Computed values

PBE+D3(BJ) run on MoSSe [P-6m2, no. 187], -1% [11-20] uniaxial strain finished: calculated smallest valence-to-conduction band gap at the same k-point = 0.907 eV
PBE+D3(BJ) run on BiCuBr2I2 [P2/m, no. 10], pressurized to 1.5 GPa finished: calculated smallest valence-to-conduction band gap at the same k-point = 0.400 eV
DFT-PBEsol run on MoZrC2 [P4/mmm, no. 123], +2.25% [001] uniaxial strain finished: DOS near EF (about ±0.2 eV) = 0.430 states/eV per atom, average band velocity magnitude at EF = 6.177 10⁵ m/s, E_strained − E_unstrained = 9.789 meV/atom, uniaxial stress σ (positive in tension) = 11.81 GPa
DFT-PBE run on Pb3Sn2Si3 [R3m, no. 160] finished: volume = 32 Å³ per atom
r²SCAN+D3(BJ) run on HCl [I4mm] finished: ρ_calc = 1.583 g cm⁻³, mean nearest-neighbour distance = 1.283 Å, shortest Cl–neighbor distance in the first coordination shell = 1.283 Å, maximum distance from Cl to its first-shell neighbors = 1.283 Å; vs experiment: HCl (β, Fm-3m): density 1.47 g/cm³ (107 K)
DFT-PBEsol run on Cu2GeTe3 [Cc] finished: DOS near EF (about ±0.4 eV) = 0.245 states/eV per atom
DFT-r2SCAN run on SnNi4O8 [R-3m, no. 166] finished: total magnetic moment per atom = 0.3 Bohr magnetons per atom
DFT-PBEsol run on shandite-type Sn2Co3S2, -1% biaxial strain parallel to (11-20) finished: total magnetic moment per atom = 0.1 Bohr magnetons per atom; vs experiment: unstrained Sn2Co3S2 (R-3m): saturation moment per atom 0.1243 μB (powder, magnetisation)